Calculated properties

According to HSE06, tetragonal Y3Ru2Cu [P4/mmm] has a DOS near EF (about ±0.2 eV) of 0.472 states/eV per atom. At the rVV10 level, 3R-molybdenum diselenide shows an E_f of -0.59 eV/atom. When MoSe2 (P63/mmc) is measured, the formation enthalpy is -234.2 kJ/mol (powder, 298.15 K, fluorine-combustion calorimetry). According to PBEsol+D3(BJ), NaBaSF [P4/nmm] (+2.4% uniaxial strain along [001]) has a volume of 21.5 Å3/atom. At the LDA level, TaPd [Pmma] shows a volume of 15.4 Å3/atom. According to optPBE-vdW, tetragonal AgIn2PSe2 [I-4m2] (remark: without LO-TO splitting) has a highest optical phonon frequency at Γ of 292 cm⁻¹. According to PBEsol, rhombohedral YTl2InCl6 [R3] (remark: without LO-TO splitting) has a highest optical phonon frequency at Γ of 257 cm⁻¹. According to PBEsol, Sc3Bi2Se [Immm] has a lowest zone-center optical phonon frequency (negative if imaginary) of 42.46 cm⁻¹. At the PBEsol level, tetragonal ScZrV2P2 [I4mm] shows a DOS near EF (about ±0.2 eV) of 0.404 states/eV per atom, an isotropic shear modulus μ (Hill approximation) of 100.7 GPa, a modulus of elasticity (Hill average) of 252.2 GPa, a single-crystal elastic constant C11 of 253.3 GPa, a single-crystal elastic constant C12 of 151.0 GPa and a single-crystal elastic constant C13 of 96.31 GPa.